Computed values

Within SCAN, tetragonal YScNb$_2$Ge$_2$ in No. 99 is found to have an average DOS within approximately ±0.2 eV of the Fermi level of 1.009 states/eV per atom. orthorhombic Ti$_3$Pt$_2$PdCu$_2$Al in No. 38 was studied in r²SCAN, where its average DOS within approximately ±0.2 eV of the Fermi level equals 0.860 states/eV per atom. CaYGe2 in Amm2 (lattice fixed to that of CaYSi2) was studied in HSE06, where its average DOS within approximately ±0.2 eV of the Fermi level equals 0.422 states/eV per atom and its mean Fermi velocity ⟨v$_F$⟩ equals 4.603 10⁵ m/s. trigonal TiMo$_2$Se$_6$ in No. 156 (biaxial ε$_∥$ = -1.5%, (0001) plane) was studied in GFN1-xTB (tight binding) (remark: doubtful: it relaxed to a cell whose proportions differ from the given one's by over 8%), where its average DOS within approximately ±0.2 eV of the Fermi level equals 0.468 states/eV per atom, its energy difference ΔE with respect to the unstrained lattice equals 3.763 meV atom⁻¹ and its half-trace of the in-plane stress tensor (compression negative) equals -2.240 GPa. RuCu7 in P4/mmm was studied in HSE12, where its average DOS within approximately ±0.2 eV of the Fermi level equals 0.232 states/eV per atom. PtB in I41/amd was studied in r2SCAN-L, where its average DOS within approximately ±0.2 eV of the Fermi level equals 0.339 states/eV per atom. tetragonal YB$_2$C$_2$ in No. 140 was studied in r²SCAN, where its average DOS within approximately ±0.2 eV of the Fermi level equals 0.159 states/eV per atom, its VRH shear modulus G equals 121.7 GPa, its Young's modulus (Voigt–Reuss–Hill average) equals 299.0 GPa, its stiffness matrix element C11 equals 513.9 GPa, its stiffness matrix element C12 equals 226.7 GPa and its stiffness matrix element C13 equals 33.38 GPa. As measured, YB2C2 (P4/mbm) has a shear modulus of 87 GPa (polycrystal) and a Young's modulus of 207 GPa (polycrystal). Within PBEsol+SOC, tetragonal ZrRuPdGa in No. 119 is found to have an average DOS within approximately ±0.2 eV of the Fermi level of 0.309 states/eV per atom and a mean Fermi velocity ⟨v$_F$⟩ of 6.119 10⁵ m/s. orthorhombic Ba$_2$Au$_4$ZnGaIn$_2$ in No. 21 was studied in HISS, where its average DOS within approximately ±0.2 eV of the Fermi level equals 0.471 states/eV per atom. Within LDA (VWN), cubic LiAl$_2$ in No. 225 is found to have an average DOS within approximately ±0.2 eV of the Fermi level of 0.377 states/eV per atom and a mean Fermi velocity ⟨v$_F$⟩ of 10.94 10⁵ m/s. Within r²SCAN, tetragonal AgAl$_4$ in No. 87 is found to have an average DOS within approximately ±0.2 eV of the Fermi level of 0.324 states/eV per atom. tetragonal CaMgSb in No. 139 was studied in optB88-vdW, where its average DOS within approximately ±0.2 eV of the Fermi level equals 0.214 states/eV per atom. Within HSEsol, rhombohedral HfZrVN$_2$ in No. 160 is found to have an average DOS within approximately ±0.2 eV of the Fermi level of 0.340 states/eV per atom. TaTiSi4 in Amm2 was studied in LAK, where its average DOS within approximately ±0.2 eV of the Fermi level equals 0.412 states/eV per atom. Within optB86b-vdW, tetragonal BaAgAu$_2$Zn in No. 119 is found to have an average DOS within approximately ±0.2 eV of the Fermi level of 0.436 states/eV per atom. Within M06-SX, tetragonal MgPd$_5$Te in No. 123 is found to have an average DOS within approximately ±0.2 eV of the Fermi level of 0.208 states/eV per atom. trigonal SrRuIrS$_6$ in No. 149 was studied in optB88-vdW (remark: doubtful: it relaxed to a cell whose proportions differ from the given one's by over 8%), where its average DOS within approximately ±0.2 eV of the Fermi level equals 0.723 states/eV per atom. rhombohedral Hf$_3$C$_2$ in No. 160 was studied in optB88-vdW, where its average DOS within approximately ±0.2 eV of the Fermi level equals 0.628 states/eV per atom. Within SOGGA, Ni3Sn in I4/mmm is found to have an average DOS within approximately ±0.2 eV of the Fermi level of 0.633 states/eV per atom, a mean Fermi velocity ⟨v$_F$⟩ of 3.989 10⁵ m/s, a free-carrier plasma energy averaged over all directions of 5.109 eV, an ab-plane unscreened plasma frequency of 4.357 eV, an intraband plasma frequency ω$_p$ (E ∥ c) of 6.351 eV and a bulk resistivity × MFP, directional mean of 9.211 10⁻¹⁶ Ω m². Within GGA-PBEsol, cubic NbSi in No. 198 is found to have an average DOS within approximately ±0.2 eV of the Fermi level of 0.527 states/eV per atom and a structural energy difference relative to the Cmcm form of 106.8 meV atom⁻¹. Within HSE06, cubic WRu in No. 221 (in the unit cell of TiRu) is found to have an average DOS within approximately ±0.2 eV of the Fermi level of 0.768 states/eV per atom and a spin polarization around the Fermi energy of 35.53 %. Within LDA, trigonal Ga$_2$AlPSb$_2$ in No. 156 (-0.75% strain applied along the [1$\bar{1}$00] axis) is found to have an average DOS within approximately ±0.2 eV of the Fermi level of 0.047 states/eV per atom. Within r²SCAN, orthorhombic Ta$_3$NbRh$_4$In$_2$ in No. 38 (biaxial ε$_∥$ = -0.8%, (010) plane) is found to have an average DOS within approximately ±0.2 eV of the Fermi level of 0.723 states/eV per atom, an energy difference ΔE with respect to the unstrained lattice of 1.922 meV atom⁻¹ and a half-trace of the in-plane stress tensor (compression negative) of -2.187 GPa. Within WC, TaMo7 in I4/mmm is found to have an average DOS within approximately ±0.2 eV of the Fermi level of 0.556 states/eV per atom.